Simulation summary

crystal  symmetry  system  lab value  functional  remark  result
hexagonal vanadium nitride  P-6m2  on the lattice of TaN  -  RPBE+SOC  -  average v_F 1.932 10⁵ m/s
D022 VAl3  I4/mmm  +1% biaxial strain in the (001) plane  -  PBEsol  -  average v_F 2.129 10⁵ m/s; E_strain 2.828 meV atom⁻¹; average in-plane stress (tensile positive) 3.037 GPa
niccolite (nickel arsenide)  -  at 10 GPa  -  WC  doubtful  average v_F 5.815 10⁵ m/s
full-Heusler TiRu2Al  -  -  -  LDA  -  average v_F 3.464 10⁵ m/s
B2 PdCu  Pm-3m  +2% uniaxial strain along [110], other dimensions held  -  LDA  -  average v_F 3.688 10⁵ m/s; E_strain 4.648 meV atom⁻¹; uniaxial stress (tension positive) 5.960 GPa
rhombohedral InGaNSb  R3m  -  -  PBEsol  doubtful  average v_F 4.490 10⁵ m/s; intraband plasma energy for polarisation parallel to the c axis 2.105 eV; ρλ along the c-axis 53.80 10⁻¹⁶ Ω m²
α-NiS  P63/mmc  -0.8% uniaxial strain along [1-100]  -  PBEsol  doubtful  average v_F 3.392 10⁵ m/s
hexagonal HfTaN2  P-6m2  -  -  PBE  doubtful  average v_F 4.777 10⁵ m/s
tetragonal TiTaGe2  P4/mmm  -  -  r2SCAN  doubtful  average v_F 4.434 10⁵ m/s
InBNAs  R3m  -  -  LDA  -  average v_F 9.683 10⁵ m/s
fcc silver  -  +1.5% biaxial strain in the (001) plane, other dimensions held  unstrained Ag (Fm-3m): plasma energy 9.01 eV (Drude fit by eye to infrared optical constants), plasma energy 9.1 eV (300 K, infrared Drude fit)  revPBE  -  average v_F 13.99 10⁵ m/s; ħω_p (directional average) 8.898 eV; unscreened plasma energy in the basal plane 8.898 eV; intraband plasma energy for polarisation parallel to the c axis 8.899 eV; mean ρ_0 × λ over crystal directions 8.933 10⁻¹⁶ Ω m²; basal-plane resistivity scaling figure of merit (ρ_0λ) 8.929 10⁻¹⁶ Ω m²
PtCu3  Pm-3m  -  -  r2SCAN  doubtful  average v_F 5.777 10⁵ m/s
NiAs-type rhodium monotelluride  -  -  -  PBE  doubtful  average v_F 4.381 10⁵ m/s
W3Mo  P4/mmm  -  -  r2SCAN  doubtful  average v_F 6.475 10⁵ m/s
cubic rhenium trioxide  -  at 20 GPa  ReO3 (Pm-3m): plasma energy 5.5 eV (by Drude analysis of optical data, on a bulk sample)  PBEsol  -  average v_F 9.350 10⁵ m/s; ħω_p (directional average) 6.144 eV; mean ρ_0 × λ over crystal directions 12.47 10⁻¹⁶ Ω m²
tetragonal TaMo3  P4/mmm  -  -  PBE  -  average v_F 6.635 10⁵ m/s
cubic RhAl3  Pm-3m  -  -  r2SCAN  doubtful  average v_F 6.079 10⁵ m/s
hexagonal titanium monosulfide  P-6m2  -  -  r2SCAN+rVV10  -  average v_F 2.534 10⁵ m/s
trigonal Ti2AgAl  P3m1  -  -  r2SCAN  -  average v_F 2.867 10⁵ m/s; ħω_p (directional average) 2.653 eV; unscreened plasma energy in the basal plane 3.191 eV; intraband plasma energy for polarisation parallel to the c axis 0.869 eV; mean ρ_0 × λ over crystal directions 24.15 10⁻¹⁶ Ω m²; basal-plane resistivity scaling figure of merit (ρ_0λ) 16.94 10⁻¹⁶ Ω m²
B2 TaMo  -  on the lattice of WMo  -  PBEsol  doubtful  average v_F 8.988 10⁵ m/s
beta-brass (CuZn)  Pm-3m  at 12 GPa  -  PBEsol  -  average v_F 13.66 10⁵ m/s; ħω_p (directional average) 9.990 eV; mean ρ_0 × λ over crystal directions 6.777 10⁻¹⁶ Ω m²
B2 ZrRu  Pm-3m  -  -  PBEsol  doubtful  average v_F 6.340 10⁵ m/s
tetragonal GaAu  P4/nmm  -  -  r2SCAN  doubtful  average v_F 9.071 10⁵ m/s
CdSnS2  P-4m2  on the lattice of CdZnS2  -  r2SCAN  -  average v_F 3.271 10⁵ m/s
tetragonal ruthenium aluminide  P4/mmm  on the lattice of RuIr  -  r2SCAN  doubtful  average v_F 4.667 10⁵ m/s
orthorhombic strontium monosilicide  Cmcm  on the lattice of CaSi  -  LDA  doubtful  average v_F 3.315 10⁵ m/s
CsCl-type PdMg  Pm-3m  -  -  PBE  doubtful  average v_F 6.213 10⁵ m/s
Ag3In  Pmm2  -  -  LDA  doubtful  average v_F 10.54 10⁵ m/s
AuCu3-type ScIn3  Pm-3m  -  -  PBEsol  doubtful  average v_F 5.948 10⁵ m/s
hexagonal ordered Hf0.5Zr0.5N  P-6m2  -  -  WC  doubtful  average v_F 4.771 10⁵ m/s
NiAs-type NiTe  P63/mmc  -  -  AM05  doubtful  average v_F 5.318 10⁵ m/s
hexagonal close-packed rhenium  -  -  -  PBEsol  doubtful  average v_F 5.165 10⁵ m/s